## orthorhombic W2TiVO8 (space group Immm), -1.2% (001) biaxial strain
DFT (PBE) results
remark: not the ground state
cell volume per atom: 10.7 Å³/atom

## enargite-type Cu3PSe4, -0.5% (100) biaxial strain
DFT (PBEsol) results
cell volume per atom: 19.9 Å³/atom
observed: unstrained Cu3PSe4 (Pmn21): volume 20.45 Å³/atom (diffraction)